DFT results

## RhCoAs (space group Pnma, #62)
LDA results
net magnetization: 0.00 μ_B/atom

## ordered Sn0.0625Ge0.0625Si0.875 (space group P-4m2, #115)
LDA results
formation energy: 0.04 eV per atom

## LaNiGa2 (space group Cmmm, #65)
LDA results
density of states N(E) averaged over approximately EF ± 0.2 eV: 0.710 states/eV per atom

## CaY6Ag (space group P-6m2, #187)
PBE results
density of states N(E) averaged over approximately EF ± 0.2 eV: 1.950 states/eV per atom

## ordered Hf0.5Zr0.5O2 (space group P-4m2, #115), -1.6% isotropic strain within the (001) plane
r2SCAN results
energy difference ΔE with respect to the unstrained lattice: 11.25 meV atom⁻¹
mean biaxial stress (tension positive): -10.07 GPa

## InMnF4 (space group P-43m)
PBEsol results
a-axis lattice constant: 4.766 Å
D_calc: 3.771 g/cm3
mean NN distance: 1.989 Å

## GeSiN2O (space group Cm, #8), -3.6% isotropic strain within the (001) plane
PBEsol results
calculated electronic band gap: 4.12 eV

## CoSi (cobalt monosilicide) (space group Pmmn, #59)
RPBE results
remark: doubtful: it includes the strain energy of another functional's geometry
total-energy difference E − E_P213: 180.4 meV atom⁻¹

## ordered MoSe1.5Te0.5 (space group P3m1, #156), -2.4% isotropic strain within the (0001) plane
GLLB-SC results
calculated electronic band gap: 1.00 eV
measured: MoSe1.5Te0.5 (alloy, P63/mmc): optical gap = 1.42 eV (1 layer, photoluminescence peak)

## Fe4NiB2As (space group I4/mcm)
PBE results
average volume per atom: 10.0 Å³ per atom

## ZrNbCN (space group P4/mmm, #123), +2.4% isotropic strain within the (001) plane
PBEsol results
a-axis lattice constant: 3.252 Å
cell parameter along the c axis: 4.499 Å
D_calc: 7.335 g/cm3
mean NN distance: 2.249 Å
shortest N–neighbor distance in the first coordination shell: 2.249 Å
longest N bond length in the first coordination shell: 2.300 Å

## anatase titanium dioxide, uniaxial ε_[110] = +1%, ε⊥ = 0
PBE results
frequency of the lowest Γ-point optical mode (negative values denote imaginary frequencies): 102.2 cm⁻¹
average high-frequency dielectric constant: 6.740
static refractive index n(0) averaged over directions: 2.596
measured: unstrained TiO2 (anatase, I41/amd): electronic permittivity = 6.25 (at 600 nm), refractive index = 2.55 (in air)

## WAsBr (space group P-6m2, #187), at p = 6 GPa
LAK results
density of states N(E) averaged over approximately EF ± 0.2 eV: 0.636 states/eV per atom

## Ge2BiIn3S8 (space group C222)
PBE results
density of states N(E) averaged over approximately EF ± 0.4 eV: 0.129 states/eV per atom

## ZnSnO2 (space group P4mm, #99)
rev-vdW-DF2 results
remark: doubtful
directionally averaged hole effective mass (harmonic mean): 0.866 m0

## Si3CO8 (space group C2, #5)
PBE results
CBM effective mass: 0.53 m0

## In3Ga2PAs4 (space group Imm2, #44)
PBE results
longest P bond length in the first coordination shell: 2.591 Å

## Gd3Au6Sn3Si2 (space group Pmmn, #59)
PBE+U results
formation energy: -0.53 eV per atom

## ordered Hf0.5Ti0.5O2 (space group P-4m2, #115)
r2SCAN results
calculated electronic band gap: 2.73 eV
measured: Hf0.5Ti0.5O2 (orthorhombic, Pbcn): optical gap = 3.42 eV (film, annealed, indirect allowed transition, XPS Hf:Ti 0.38:0.62, optical absorption)

## BaGa2O4 (barium gallate) (space group Cc, #9)
MACE-MPA-0 (machine-learned potential) results
average volume per atom: 16.5 Å³ per atom

## NiPdSi2 (space group P2_1, #4), at p = 4 GPa
PBEsol results
longest Ni bond length in the first coordination shell: 2.775 Å
volume strain εV: -2.098 %

## ordered Hg0.5Zn0.5Te (space group P3m1, #156)
PBEsol results
average volume per atom: 31.3 Å³ per atom

## GeSc2Se2Te2 (space group I-4m2, #119), -1.6% isotropic strain within the (001) plane
PBEsol results
a-axis lattice constant: 5.499 Å
cell parameter along the c axis: 11.45 Å
D_calc: 5.523 g/cm3
mean NN distance: 2.747 Å
shortest Ge–neighbor distance in the first coordination shell: 2.752 Å
longest Ge bond length in the first coordination shell: 2.898 Å

## ZrWC (space group P3m1, #156)
PBE results
basal-plane resistivity scaling figure of merit (ρ0λ): 45.29 10⁻¹⁶ Ω m²
ρλ product along [001]: 43.87 10⁻¹⁶ Ω m²
polycrystalline Poisson's ratio ν (Hill average): 0.334
longitudinal acoustic velocity (polycrystalline average): 5.470 km s⁻¹
vt (polycrystal): 2.729 km s⁻¹
θD from the mean sound velocity: 373.9 K

## BaCaSn2O6 (space group Amm2)
SevenNet-0 (machine-learned potential) results
arithmetic mean of the Voigt and Reuss shear moduli: 70.75 GPa
E_VRH: 179.8 GPa
polycrystalline Poisson's ratio ν (Hill average): 0.270
longitudinal acoustic velocity (polycrystalline average): 6.111 km s⁻¹
vt (polycrystal): 3.428 km s⁻¹
θD from the mean sound velocity: 470.3 K

## Ba2LaIrO6 (space group Fm-3m)
PW91 results
net magnetization: 0.20 μ_B/atom

## GaAl2BN4 (space group P3m1, #156)
PBE results
CBM effective mass: 0.34 m0

## Sb2Te3 (antimony telluride), two-dimensional structure, uniaxial ε = -1.6% along the shortest lattice translation
LDA results
remark: without LO-TO splitting
highest-frequency Γ mode without LO–TO splitting: 186 cm⁻¹

## ScAlN2 (space group P3m1), -1.5% biaxial strain in the (0001) plane
PBEsol results
calculated minimum direct band gap: 2.986 eV

## B1 cadmium oxide
LDA results
formation energy: -1.25 eV per atom
measured: formation enthalpy = -258.4 kJ/mol (cubic, 298 K)

## CsCaF3 (cesium calcium fluoride) (space group Pm-3m, #221), in the unit cell of CsPbF3
PBEsol results
calculated electronic band gap: 5.92 eV

## NaGeNO (space group Pca2_1, #29), [001]–[010] shear strain: +4.5%
HSEsol results
calculated electronic band gap: 4.40 eV